formula & space group & case & functional & remark & cell volume per atom [Å³ per atom] & experimental value \\
\hline
Cd2Li2TlRbTe4 & C222, No. 21 & - & DFT-r2SCAN & - & 31.6 & - \\
Mn3Rb2O4 & C2/c, No. 15 & - & PBE+U & - & 17.5 & - \\
ordered Nb0.75Ta0.25Mo & P4/mmm, No. 123 & - & MACE-MPA-0 (machine-learned potential) & - & 16.9 & - \\
Hg3PbTe4 & Amm2, No. 38 & - & vdW-DF & - & 42.6 & - \\
Mo2TiSi3C6 & P3m1, No. 156 & - & DFT-r2SCAN & - & 11.6 & - \\
AgBC4N4 & P-43m, No. 215 & -0.8% biaxial strain in the (001) plane & DFT-r2SCAN & - & 18.9 & - \\
PbAl2MnO6 & R3, No. 146 & - & DFT-HSE06 & not the ground state & 10.3 & - \\
PtRbCsCl4Br2 & I-4m2, No. 119 & - & PET-OMat-S (machine-learned potential) & - & 33.0 & - \\
Ru2Ge & P-62m, No. 189 & - & DFT-HSE06 & - & 14.0 & - \\
La4N2O3 & C2/m, No. 12 & +0.8% biaxial strain in the (001) plane & DFT-PBEsol & - & 18.9 & - \\
ordered Hf0.5Zr0.5CuGa & P-3m1, No. 164 & - & DFT-r2SCAN & - & 16.2 & - \\
Zr5Ru4In & P4/mmm & +2.4% uniaxial strain along [100] & DFT-PBEsol & - & 18.0 & - \\
SnTi2S3Se3 & P3m1, No. 156 & - & BEEF-vdW & - & 24.2 & - \\
IrLi2AgH6 & P-3m1, No. 164 & -1% biaxial strain in the (0001) plane & DFT-PBEsol & - & 10.1 & - \\
VGe2 & Pnma, No. 62 & - & DFT-PBEsol & - & 14.9 & - \\
Sn4Cu2NbZr & Cmm2, No. 35 & Cmm2 order & SevenNet-0 (machine-learned potential) & - & 20.0 & - \\
YP5 & P21/m & +2% uniaxial strain along [100] & DFT-HSE06 & - & 20.4 & - \\
AlB2-type PuB2 & P6/mmm & +2% uniaxial strain along [0001] & PET-OMat-S (machine-learned potential) & not the ground state & 11.4 & unstrained PuB2 (P6/mmm): volume 11.57 Å³/atom (diffraction) \\
Ti2MoIr2CoAl2 & P-4m2 & - & DFT-r2SCAN & doubtful & 14.1 & - \\
Zn3V2O8 & R-3m & +1% biaxial strain in the (0001) plane & MACE-MPA-0 (machine-learned potential) & - & 11.9 & - \\
CuPd & R-3m, No. 166 & at 9 GPa & rSCAN & - & 12.8 & CuPd (Pm-3m) at ambient pressure: volume 13.34 Å³/atom (diffraction) \\
MgLa3Mn & Pm-3m & - & r2SCAN-L & - & 30.4 & - \\
Al4CoLa & Cmcm, No. 63 & - & SevenNet-l3i5 (machine-learned potential) & - & 18.5 & Al4CoLa (Pmma): volume 18.40 Å³/atom (diffraction) \\
C12H8O2S & C2/c, No. 15 & at 0.5 GPa & rVV10 & - & 9.9 & C12H8O2S (C2/c) at ambient pressure: volume 10.61 Å³/atom (173 K, diffraction) \\